First-principles data

| compound | symmetry | system | theory | bulk modulus [GPa] | lab value |
|---|---|---|---|---|---|
| Cu2InAlSe4 | P-3m1 | - | PBE | 51 | - |
| Zn$_2$AlPtEu | No. 44 | - | MACE-MPA-0 (machine-learned potential) | 65 | - |
| ordered Hf$_{0.5}$Ti$_{0.5}$Si$_{0.5}$Ge$_{0.5}$O$_4$ | No. 119 | - | SevenNet-0 (machine-learned potential) | 207 | - |
| fcc Ru | - | - | GFN1-xTB (tight binding) | 215 | Ru (P63/mmc): bulk modulus 310.6 GPa (single crystal, 298 K, Reuss value from single-crystal elastic constants) |
| Ni | - | - | r²SCAN | 226 | bulk modulus 190 GPa (adiabatic) |
| PbGeSi$_4$ | No. 156 | - | PET-MAD-S 1.6 (machine-learned potential) | 66 | - |
| fluorite TiO$_2$ | No. 225 | - | LDA+U | 280 | TiO2 (tetragonal): bulk modulus 206 GPa (polycrystal, 293 K, isotropic average from single-crystal data) |
| V$_2$Ti$_5$C$_2$N$_5$ | No. 160 | - | PET-OMAD-S (machine-learned potential) | 275 | - |
| Al$_2$Zn$_2$O$_5$ | No. 194 | - | SevenNet-l3i5 (machine-learned potential) | 174 | - |
| Na | No. 139 | - | r2SCAN+SOC | 8 | Na (Im-3m): bulk modulus 6.8 GPa (experimental value quoted from Kittel's table) |
| Cu2O | Pn-3m | - | PBE | 111 | bulk modulus 110 GPa (cuprite, low-temperature limit) |
| Na$_6$GeTe | No. 187 | - | PET-OMat-S (machine-learned potential) | 16 | - |
| ordered In$_{0.5}$Sc$_{0.5}$N | No. 123 | - | PET-MAD-S 1.6 (machine-learned potential) | 196 | - |
| Ru$_3$W | No. 221 | - | PBEsol | 343 | - |
| ordered InGa$_{0.5}$Al$_{0.5}$O$_3$ | No. 146 | - | MACE-MPA-0 (machine-learned potential) | 180 | - |
| cubic HfO$_2$ | - | - | PBE | 255 | HfO2 (PbCl2 type, Pnma): bulk modulus 340 GPa |
| KAg2PS4 | I-42m | - | PBE | 37 | - |
| SnZnY | No. 74 | - | PET-OMat-S (machine-learned potential) | 60 | - |
| Mg2CdZn2O5 | R3m | - | MACE-MPA-0 (machine-learned potential) | 108 | - |
| YSc3AlN5 | R3m | - | PBE | 193 | - |
| GaScYN$_3$ | No. 156 | - | PET-MAD-S 1.6 (machine-learned potential) | 187 | - |
| RuAl | No. 221 | in the HfRu lattice | MACE-MPA-0 (machine-learned potential) | 72 | - |
| wurtzite CdS | No. 186 | - | MACE-MPA-0 (machine-learned potential) | 51 | bulk modulus 60.7 GPa |
| AlGa$_4$ScN$_6$ | No. 156 | - | PET-OMAD-S (machine-learned potential) | 173 | - |